Computed values

Y3Ge7 [Cmmm], +3.6% biaxial strain in the (001) plane, other dimensions held / r2SCAN / mean distance to the nearest neighbour 2.895 Å / shortest distance from Ge to its first shell of neighbours 2.609 Å / longest distance from Ge to its first shell of neighbours 3.160 Å
RhPS [Pmn2<sub>1</sub>, #31] / PET-MAD-S 1.6 (machine-learned potential) / lowest optical phonon at the zone centre (negative if imaginary) 152.6 cm⁻¹
6H-ZnS, uniaxially strained by -3% along [11-20] / HSE06 / electron effective mass 0.20 m_e [experiment: unstrained ZnS (F-43m): electron mass = 0.2 m_e (infrared cyclotron resonance in pulsed fields)]
Nb5Fe [P4/mmm] / LDA / density of states within about 0.2 eV of the Fermi level 0.955 states/eV per atom / spin polarisation near the Fermi level 4.23 % / largest spin moment on one atom 0.799 μB
Ti2Ru4Ni2Al3Si [I4mm] / r2SCAN / lattice constant a 4.269 Å / lattice constant c 17.28 Å / density 7.658 g/cm³ / mean distance to the nearest neighbour 2.539 Å / shortest distance from Al to its first shell of neighbours 2.527 Å / longest distance from Al to its first shell of neighbours 3.020 Å
CuRhMg<sub>2</sub>O<sub>6</sub> [R3, #146] / PBEsol / density of states within about 0.2 eV of the Fermi level 0.628 states/eV per atom
CdPtF6 [P-31c] / r2SCAN / electron effective mass 1.62 m_e
Hf4InC3 [P63/mmc] / TASK / density of states within about 0.4 eV of the Fermi level 0.183 states/eV per atom